Computed values

LDA gives RhNi7 (Fm-3m) (under biaxial strain of -2.4% in the (001) plane) a magnetization M of 0.5 μB/atom.
HSE06 predicts that LuVPO (Pmma) (under biaxial strain of +2% in the (100) plane) has a magnetization M of 0.0 μB/atom.
HISS gives UPt4B (P6/mmm) (+1% biaxial strain in the (11-20) plane) (remark: doubtful: the cells may be in different spin or electronic states, so their differences needn't come from the stated change) a magnetization M of 0.3 μB/atom.
r2SCAN gives CoNi2 (C2/m) (uniaxially strained by -3% along [010]) a magnetization M of 1.1 μB/atom.
optPBE-vdW predicts that Ti2WMoCo8 (P3m1) (sheared by +1.8% between the [0001] and [1-100] axes) has a magnetization M of 0.5 μB/atom.
r2SCAN predicts that H4MnO2Cl2 (C2/m) (uniaxially strained by -1.5% along [001]) (remark: not the ground state) has a magnetization M of 0.6 μB/atom.
WC gives CrZrN2 (C2/m) (spin spiral with a rotation angle of 120°) a magnetization M of 0.0 μB/atom.
PBEsol predicts that CaLaFe4Ge4 (P4/mmm) has a magnetization M of 0.2 μB/atom.
vdW-DF-cx gives MnNiZn4Cd2 (P4/mmm) a magnetization M of 0.4 μB/atom.
HISS predicts that VMnAl2 (P4/mmm) (under biaxial strain of +1.5% in the (001) plane) has a magnetization M of 1.0 μB/atom.
r2SCAN gives L12 FePd3 a magnetization M of 1.1 μB/atom. In experiments on it, the saturation moment per atom is 1.09 μB (experimental moment per formula unit).
r2SCAN gives Co5GaC2 (Immm) (remark: doubtful: it relaxed to a cell whose proportions differ from the given one's by over 8%) a magnetization M of 0.0 μB/atom.
HSE06 gives Ba2LaIrO6 (C2/m) (+1% biaxial strain in the (001) plane, other dimensions held) a magnetization M of 0.2 μB/atom.
r2SCAN predicts that MnNi2As (P4/mmm) ((001) plane strained biaxially by -2.4%, remaining dimensions unchanged) has a magnetization M of 0.0 μB/atom.
HISS gives MgErCu2 (Fm-3m) (remark: not the ground state) a magnetization M of 0.8 μB/atom.
N12 predicts that MnNi2 (C2/m) (uniaxially strained by +0.75% along [010]) has a magnetization M of 0.0 μB/atom.
r2SCAN predicts that Rh2Co (C2/m) (uniaxially strained by +1.5% along [010]) has a magnetization M of 1.1 μB/atom.
optPBE-vdW gives MnFe5Ni2 (I4/mmm) a magnetization M of 1.9 μB/atom.
PBEsol predicts that MnPd8 (I4/mmm) (remark: doubtful: two programs disagree under PBEsol) has a magnetization M of 0.6 μB/atom.
r2SCAN gives NdPd2Sn2 (I4/mmm) (at the lattice parameters of NdPd2Ge2) (remark: doubtful: the cell isn't fully relaxed) a magnetization M of 0.7 μB/atom.
r2SCAN predicts that Rb2LiCrI6 (P-3m1) (under biaxial strain of -0.75% in the (0001) plane) has a magnetization M of 0.3 μB/atom.
HSE12s gives MnBPb (P21/m) (↑↓↑↓ spin order) a magnetization M of 0.0 μB/atom.
PBEsol predicts that RuCo3Ag (R3m) (under 2 GPa) has a magnetization M of 0.9 μB/atom.
rMS-RPBEl predicts that V2SnS4Se2 (P3m1) has a magnetization M of 0.2 μB/atom.